trigonal Mo2NiRu3 in P3m1, no. 156; DFT (PBEsol); cell volume per atom: 14 Å3/atom
Na3Ba3As2Bi in P-62m; PET-OMat-S (machine-learned potential); cell volume per atom: 33 Å3/atom
orthorhombic In2NP in Pmc21, no. 26; DFT (PBEsol); cell volume per atom: 20 Å3/atom
monoclinic Al2CeIn6Pd2 in C2/m, no. 12; DFT (PBEsol); cell volume per atom: 21 Å3/atom
tetragonal AgAuHf in P4/mmm, no. 123; DFT (PBEsol); cell volume per atom: 18 Å3/atom
ZrTa7C4 in P3m1; HSE06 hybrid DFT; cell volume per atom: 14 Å3/atom
monoclinic GeSc5Se5 in C2/m, no. 12; r2SCAN meta-GGA; cell volume per atom: 22 Å3/atom
orthorhombic MoTaW3 in Fmm2, no. 42; DFT (PBEsol); cell volume per atom: 16 Å3/atom
rhombohedral GaIn4Se2Te3 in R3m, no. 160; DFT (PBEsol); cell volume per atom: 26 Å3/atom
triclinic Cu2HgS2Se2Si in P1, no. 1; MACE-MPA-0 (machine-learned potential); cell volume per atom: 22 Å3/atom
orthorhombic Fr2S2Te in Cmc21, no. 36; r2SCAN meta-GGA; cell volume per atom: 39 Å3/atom
monoclinic Ag5Al2CuNi2 in Pm, no. 6; MACE-MPA-0 (machine-learned potential); cell volume per atom: 16 Å3/atom
CaRhCoP2 in I-4m2; DFT (PBEsol); cell volume per atom: 14 Å3/atom
rhombohedral TaW6 in R-3, no. 148; DFT (PBEsol); cell volume per atom: 16 Å3/atom
monoclinic CoMo2Ru3 in Cm, no. 8; r2SCAN meta-GGA; cell volume per atom: 14 Å3/atom
orthorhombic AlFe12Ga3 in Imm2, no. 44; DFT (PBEsol); cell volume per atom: 12 Å3/atom
K2AgVCl6 in P-3m1; SevenNet-0 (machine-learned potential); cell volume per atom: 28 Å3/atom
chalcopyrite AgAlS2 in I-42d; optB86b-vdW; cell volume per atom: 21 Å3/atom [experiment: volume 20.80 Å³/atom (diffraction)]
trigonal Ba5Nb4O15 in P-3m1, no. 164; DFT (PBEsol); cell volume per atom: 14 Å3/atom [experiment: volume 14.28 Å³/atom (298 K, diffraction)]
CdVO3 in Pnma; PET-OMat-S (machine-learned potential); cell volume per atom: 14 Å3/atom [experiment: volume 13.39 Å³/atom (diffraction)]
rhombohedral AlCTi2 in R3m, no. 160; r2SCAN+D3(BJ)-ATM; cell volume per atom: 14 Å3/atom
rhombohedral Al3Ba8GaIr4 in R3m, no. 160; HSE12s; cell volume per atom: 37 Å3/atom
TiNb in Pm-3m; MACE-MPA-0 (machine-learned potential); cell volume per atom: 18 Å3/atom
tetragonal As2CaCu2 in P4/nmm, no. 129; r2SCAN meta-GGA; cell volume per atom: 18 Å3/atom
Ca4Mg2CoRh3 in C2; DFT (PBEsol); cell volume per atom: 21 Å3/atom
tetragonal CaIr3Ti2 in P4/mmm, no. 123; r2SCAN meta-GGA; cell volume per atom: 17 Å3/atom
hexagonal Co3GeSc2 in P63/mmc, no. 194; HSE06 hybrid DFT; cell volume per atom: 14 Å3/atom
monoclinic Co3TaW in Cc, no. 9; r2SCAN meta-GGA; cell volume per atom: 13 Å3/atom
TlI-type BrTl; rev-vdW-DF2; cell volume per atom: 34 Å3/atom [experiment: BrTl (Pm-3m): volume 31.52 Å³/atom (diffraction)]
monoclinic CuS3Sb in C2/m, no. 12; HSE06 hybrid DFT; cell volume per atom: 27 Å3/atom
Cs3KNiO4 in Cm; HSE06 hybrid DFT; cell volume per atom: 23 Å3/atom
orthorhombic As2GaIn3Sb2 in Fmm2, no. 42; PET-MAD-S 1.6 (machine-learned potential); cell volume per atom: 30 Å3/atom